tetragonal Zr4Lu (space group I4/m, #87) was studied in HSEsol (remark: without LO-TO splitting), where its maximum zone-center phonon frequency (no LO-TO splitting) equals 163 cm-1.
YIrCoSi2 (space group I-4m2) was studied in HSE06 hybrid DFT (remark: without LO-TO splitting), where its maximum zone-center phonon frequency (no LO-TO splitting) equals 464 cm-1.
HfTiGe4 (space group Amm2) (-2.4% biaxial strain in the (001) plane) was studied in PET-OMat-S (machine-learned potential) (remark: without LO-TO splitting), where its maximum zone-center phonon frequency (no LO-TO splitting) equals 268 cm-1.
rhombohedral CaSrCl2 (space group R-3m, #166) was studied in DFT-LDA (remark: without LO-TO splitting), where its maximum zone-center phonon frequency (no LO-TO splitting) equals 259 cm-1.
trigonal BiTiLaO6 (space group P312, #149) was studied in r2SCAN meta-GGA (remark: without LO-TO splitting), where its maximum zone-center phonon frequency (no LO-TO splitting) equals 643 cm-1.
Within DFT (PBEsol), cubic Al2PtNi (space group Fm-3m, #225) (remark: without LO-TO splitting) is found to have a maximum zone-center phonon frequency (no LO-TO splitting) of 320 cm-1.
Within DFT-LDA, 2H-niobium(IV) sulfide (remark: without LO-TO splitting) is found to have a maximum zone-center phonon frequency (no LO-TO splitting) of 416 cm-1. As measured, NbS2 (3-layer polytype, R3m) has a highest zone-centre phonon of 450 cm⁻¹ (Raman spectroscopy).
Within r2SCAN meta-GGA, hexagonal SnCrO2 (space group P63/mmc, #194) (+0.75% (11-20) biaxial strain) (remark: without LO-TO splitting) is found to have a maximum zone-center phonon frequency (no LO-TO splitting) of 579 cm-1.